Computed values

compound & symmetry & system & method & remark & result & observed \\
\hline
NaMg3NbAs4 & P-43m & - & DFT-HSE06 & - & calculated smallest valence-to-conduction band separation at the same k-point 2.20 eV & - \\
Mg2In2S5 & P-3m1 & - & optB86b-vdW & - & mass density 3.61 g cm⁻³; E_hull (compound itself excluded from the hull) 28 meV per atom & - \\
PmMg2Cu4Ge4 & I4/mmm & - & DFT-r2SCAN & - & electrical resistivity of a square nanowire 8 nm wide at room temperature (r2SCAN) 24.3 μΩ-cm & - \\
Ag3Cu3Ta2Te8 & R3m & - & DFT-r2SCAN & - & net magnetic moment μ 0.0 μB/atom & - \\
Hf3TiNi4Ge4 & P-43m & gap: HSE06, wavelength: 365, period: 100, width: 30, height: 130 & Meep, on r²SCAN with the gap of HSE06 & - & wire-grid polarizer extinction ratio at 365 nm 52.7 dB; transmission of the wire grid at 365 nm 63 % & - \\
CdGa2SiN4 & R-3 & start: r²SCAN & GW (G0W0 from r²SCAN) & - & calculated E_gap 3.4 eV & - \\
Au5InSi & P4/mmm & - & DFT-r2SCAN & - & incompressibility 129 GPa & - \\
La6Mg23Bi & Fm-3m & (110) facet & DFT-r2SCAN & - & surface formation energy 0.9 J/m² & - \\
Zn & Fm-3m & no spin & DFT-r2SCAN & - & cell volume per atom 14 Å³/atom & Zn (P63/mmc): volume = 15.21 Å³/atom (diffraction) \\
PtVO4 & C2/m & - & r²SCAN+U & - & mass density 6.52 g cm⁻³; E_hull (compound itself excluded from the hull) 126 meV per atom & - \\
ordered Ga0.25Al1.75Te3 & Pm & - & an independent-particle absorption spectrum (r²SCAN+rVV10, shifted to HSE06's gap) & - & calculated optical absorption edge minus bandgap 0.32 eV; birefringence value (Δn) at λ = 589 nm 0.124; optical constant n at 589 nm 3.01 & - \\
Ge31Si & P-42m & - & DFT-HSE06 & - & calculated E_gap 0.8 eV & - \\
BaGaN & P4/nmm & - & DFT-r2SCAN & - & mass density 5.55 g cm⁻³; E_hull (compound itself excluded from the hull) 98 meV per atom; atomization energy per atom 3.81 eV/atom; DOS at the Fermi level 0.28 per eV per atom & - \\
Co3RhSn3Ge3Te6 & R-3 & - & DFT-r2SCAN & - & formation energy -0.2 eV/atom & - \\
Ti2NbSe & P4/nmm & - & DFT-r2SCAN & - & cell volume per atom 19 Å³/atom & - \\
WO3 & P6 & temperature: 300 & r²SCAN+U & - & r2SCAN+U Boltzmann-transport lattice thermal conductivity κ_l along the highest-κ direction at room temperature 7.99 W/m·K; average lattice thermal conductivity of the isotopically pure crystal at room temperature (BTE, r2SCAN+U) 4.20 W/m·K; Γ_4ph/Γ_total of heat-carrying phonons at room temperature (r2SCAN+U, BTE) 7.1 %; phonon mean free path at 50% cumulative lattice thermal conductivity at room temperature (BTE, r2SCAN+U) 9.5 nm; BTE-calculated LTC along the a axis at room temperature using r2SCAN+U 2.20 W/m·K; b-axis κ_L at room temperature from the phonon BTE with r2SCAN+U 2.20 W/m·K & - \\
Tl2Ba2Mg11Sb2F34 & P-1 & temperature: 300 & DFT-r2SCAN & - & c-axis lattice thermal conductivity at room temperature from the Boltzmann transport equation with r2SCAN 1.34 W/m·K & - \\
LiGaAl2SnAs4 & R3m & - & DFT-r2SCAN & - & incompressibility 51 GPa & - \\
LiBe2GaSe4 & Pmn21 & - & r²SCAN+rVV10 & - & lattice thermal conductivity along the most conductive direction at room temperature (BTE, r2SCAN) 15.82 W/m·K & - \\
NaInTe2 & I-42d & temperature: 300 & Boltzmann equation in r²SCAN & - & BTE-calculated mean phonon thermal conductivity κ_ph at room temperature using the r²SCAN functional 0.73 W/m·K; 300 K lattice thermal conductivity (LTC) in the lowest-κ direction from r2SCAN Boltzmann transport calculations 0.71 W/m·K; κ_ph anisotropy ratio (max/min, 300 K, r2SCAN-BTE) 1.04; mode-averaged phonon linewidth normalized by frequency at room temperature with the r2SCAN meta-GGA 4.8 %; r2SCAN BTE coherent share of κ_lat at room temperature 14.87 % & - \\
wurtzite BP & P63mc & - & DFT-r2SCAN & - & mass density 2.97 g cm⁻³; E_hull (compound itself excluded from the hull) 14 meV per atom; atomization energy per atom 5.26 eV/atom & BP (F-43m): density = 2.9 g/cm³, cohesive energy = 5.04 eV per atom (heats of formation) \\
GaVO4 & Cc & - & DFT-r2SCAN & - & static dielectric constant ε_0 7 & - \\
LuBO3 & P63/m & - & PBE0, of the electrons alone, at long wavelengths & - & linear birefringence 0.011; refr. index 1.643 & - \\
FeCoB & Fmmm & - & DFT-r2SCAN & - & formation energy -0.2 eV/atom & - \\
Zn7O6S & C2 & temperature: 300 & DFT-HSE06 & - & component of the lattice thermal conductivity tensor along c at room temperature (DFT-HSE06, BTE) 23.60 W/m·K & - \\
As2SeS2 & P21/c & - & r²SCAN+rVV10 & - & lattice thermal conductivity along the most conductive direction at room temperature (BTE, r2SCAN) 2.31 W/m·K & - \\
ZnGa2GeN4 & I-4 & - & DFT-HSE06 & - & calculated smallest valence-to-conduction band separation at the same k-point 2.87 eV & ZnGa2GeN4 (alloy, P63mc): band gap = 3.02 eV \\
Ga4GeN5 & I-4 & - & r²SCAN+rVV10 & - & variation of reflectance R with polarisation at 633 nm 0 points; avg. imaginary dielectric constant from band-to-band transitions (800–2500 nm) 0.8; average C_abs/V of a small sphere in water (λ = 700–1350 nm) 39.4 μm² per μm³; average C_abs/V of a small sphere in water (λ = 400–700 nm) 3.1 μm² per μm³ & - \\
RuAl3 & I4/mmm & gap: HSE06 & an index that was given by hand & with an index that was given by hand & two-pitch best-focus delta of the mask 6.2 nm; absorber thickness for OD = 3 at λ = 193 nm 48 nm; dense-line contrast of the mask 94.9 %; refractive index n of the film at 193 nm 1.91; imaginary part of the film's refractive index at 193 nm 2.20 & - \\
Ag3TaTe4 & P-43m & temperature: 300 & r²SCAN+rVV10 & - & lattice thermal conductivity along the most conductive direction at room temperature (BTE, r2SCAN) 2.22 W/m·K; mean κ_lat at room temperature with no phonon–isotope scattering (r2SCAN phonon BTE) 2.23 W/m·K; r2SCAN BTE 4ph share of heat-carrying phonon scattering at room temperature 33.5 %; Λ_50 at room temperature (phonon BTE, r2SCAN) 85.1 nm; lattice thermal conductivity along the a axis at room temperature from the Boltzmann transport equation with r2SCAN 2.22 W/m·K; lattice contribution to the thermal conductivity along b at room temperature (Boltzmann transport, r2SCAN meta-GGA) 2.22 W/m·K & - \\
Ta3B4 & Immm & spin-orbit: if heavy & the Boltzmann equation for a metal (r²SCAN, scaled by Ziman's formula, with PBEsol's spin-orbit correction) & - & Ziman resistivity ρ_e-ph at T = 77 K (r²SCAN plus SOC correction, if any) 1.20 μΩ-cm & - \\
ordered Hf0.5Ti0.5O2 & I41/amd & - & DFT-r2SCAN & - & net magnetic moment μ 0.0 μB/atom & - \\